Simulation summary

HSE06 gives orthorhombic YPd (Cmcm) a V/N of 22.4 Å^3/atom.
PET-MAD-S 1.6 (machine-learned potential) predicts that monoclinic TaNb2C2 (C2/m) has a V/N of 12.9 Å^3/atom.
r2SCAN gives tetragonal LaW2SiGeC (P4mm) a V/N of 16.7 Å^3/atom.
r2SCAN gives rhombohedral Ga5AlP2As4 (R3) (uniaxially strained by +3.6% along [1-100]) a V/N of 22.4 Å^3/atom.
LDA gives trigonal NbPt3S8 (P-3m1) (remark: doubtful: it relaxed to a cell whose proportions differ from the given one's by over 8%) a V/N of 17.9 Å^3/atom.
vdW-DF2 gives monoclinic ordered CuAlSe0.5S0.5Te (C2) a V/N of 26.2 Å^3/atom.
HSE06 gives triclinic ordered Ta2.5Nb1.5Al0.5Ga0.5Ge (P1) a V/N of 16.8 Å^3/atom.
r²SCAN+D3(BJ) predicts that LaSI (R-3m) has a V/N of 35.2 Å^3/atom.
HSE12s predicts that tetragonal CuAg (I41/amd) has a V/N of 15.2 Å^3/atom.
r2SCAN predicts that orthorhombic In2Ga3BSb6 (Pmm2) has a V/N of 28.9 Å^3/atom.
HSE06 predicts that trigonal In2Al2NSb3 (P3m1) has a V/N of 26.9 Å^3/atom.
PET-OMAD-S (machine-learned potential) gives tetragonal Sc2PdAu (P4/mmm) a V/N of 18.1 Å^3/atom.
PET-OMat-S (machine-learned potential) gives tetragonal Ba2TiS2Se2 (I4/mmm) a V/N of 27.4 Å^3/atom.
PBEsol gives infinite-layer CaCuO2 a V/N of 11.5 Å^3/atom.
PBEsol predicts that orthorhombic ordered Sc0.25Ga0.25Al0.5N (Pmm2) (ε_biax = -1% in the (001) plane) has a V/N of 11.5 Å^3/atom.
LDA predicts that trigonal ordered Mg0.5Cd0.5S0.5Se0.5 (P3m1) (ε_biax = +2% in the (0001) plane) has a V/N of 25.6 Å^3/atom.
r²SCAN+SOC predicts that monoclinic ordered VTa0.5Nb0.5C2 (P2/m) has a V/N of 10.1 Å^3/atom.
HSE06 predicts that tetragonal Zr2NiZn (P4/mmm) has a V/N of 17.3 Å^3/atom.
r2SCAN gives BaCdAu2Ag (F222) a V/N of 24.9 Å^3/atom.
HSE06 predicts that orthorhombic osmium tetraphosphide (OsP4) (C2221) has a V/N of 15.4 Å^3/atom.
PBEsol predicts that monoclinic ordered Cd0.25Mg0.75S0.5Te0.5 (Pm) (ε_biax = -1.5% in the (001) plane) has a V/N of 27.5 Å^3/atom.
SevenNet-0+D3(BJ) (machine-learned potential) gives BiTeF (P3m1) (+1.6% uniaxial strain along [11-20]) (remark: doubtful: it relaxed to a cell whose proportions differ from the given one's by over 8%) a V/N of 24.5 Å^3/atom.
PBEsol gives orthorhombic CsCd2 (Imma) (remark: doubtful: two programs disagree under PBEsol) a V/N of 34.7 Å^3/atom.
PBEsol gives Cu5In (C2/m) (+1.5% biaxial strain in the (001) plane) a V/N of 13.1 Å^3/atom.
LDA gives GaAl2N3 (Immm) (at 6 GPa) a V/N of 8.4 Å^3/atom.
PBEsol+D3 predicts that cubic CaInLaGa (F-43m) has a V/N of 26.1 Å^3/atom.
r2SCAN predicts that tetragonal SrPdZn3 (I4mm) has a V/N of 20.0 Å^3/atom.
Measurements on unstrained TiS (P63/mmc) find a volume of 15.18 Å³/atom (diffraction). r²SCAN+rVV10 predicts that NiAs-type titanium monosulfide (ε_biax = -0.8% in the (10-10) plane) has a V/N of 14.6 Å^3/atom.
r2SCAN predicts that orthorhombic Nb2Mo4RuPt (Pmmm) has a V/N of 15.9 Å^3/atom.
PBEsol gives Cd5S2Se3 (I-4m2) a V/N of 26.7 Å^3/atom.
HSE06 gives trigonal CaMg5P4 (P-3m1) (ε_biax = +0.8% in the (0001) plane) a V/N of 20.7 Å^3/atom.
PBEsol predicts that rhombohedral ZnGePAs (R3m) (under an applied pressure of 4 GPa) has a V/N of 20.1 Å^3/atom.